Calculated properties

Formula	Space group	Case	measured	Method	Remark	Result
BiCl₄Li	C2/m	-	-	PBE+D3(BJ)	-	B_0 16 GPa
Ni₃PdSi₂Sn₂	Pm	under biaxial strain of -0.5% in the (001) plane	-	DFT-PBEsol	-	lattice constant a 5.245 Å; unit-cell edge length b 3.609 Å; c 6.338 Å; mass density 7.974 g cm⁻³; ⟨d_NN⟩ 2.359 Å; shortest center-to-vertex distance in the Si coordination polyhedron 2.252 Å
pyrite-type NiAs2	Pa-3	-	-	SevenNet-0 (machine-learned potential)	-	polycrystalline P-wave velocity 4.500 km/s; S-wave velocity of the polycrystalline material 1.810 km/s; Debye temperature derived from elastic moduli 241.3 K
FeS₈Ti₄	C2/m	external pressure of 10 GPa	FeS8Ti4 (C2/m) at ambient pressure: volume = 17.82 Å³/atom (diffraction)	GFN1-xTB (tight binding)	doubtful: it relaxed to a cell whose proportions differ from the given one's by over 8%	V/N 14.5 Å³ per atom
C₆HfNb₂Ta₂Ti	P3m1	uniaxial strain ∥ [0001]: -1.2%	-	r²SCAN+SOC	-	computed electronic band gap 0.00 eV
Co₃InN	Pm-3m	treated as non-magnetic	-	DFT-r2SCAN	doubtful: it includes the strain energy of another functional's geometry	relative energy (reference: run with ferromagnetic initial moments) 208.8 meV per Co atom
In₃N₇Sc₄	R-3m	ordered R-3m structure with 29% unlike-atom pairs	-	PET-OMAD-S (machine-learned potential)	-	V/N 11.7 Å³ per atom
Al₅Zn₂	C2/m	-	-	DFT-PBE	-	electronic density of states near the Fermi level (within about 0.2 eV) 0.380 states/eV per atom
lithium niobate-type FeO₃Ti	-	using the ScFeO₃ cell parameters	unstrained FeO3Ti (R-3): ordered moment = 4 μB (for Fe, approximate, neutron diffraction)	DFT-HSE06	-	highest spin moment of any atom 3.700 μB
In2PAs	P3m1	-	-	DFT-PBE	-	ΔH_f -0.24 eV/atom
As	Pm-3m	-	As (R-3m): volume = 21.33 Å³/atom (78 K, diffraction)	DFT-r2SCAN	-	V/N 19.8 Å³ per atom
CdLi₄Pb₂Pd	R3m	-	-	PET-OMAD-S (machine-learned potential)	-	ΔH_f -0.36 eV/atom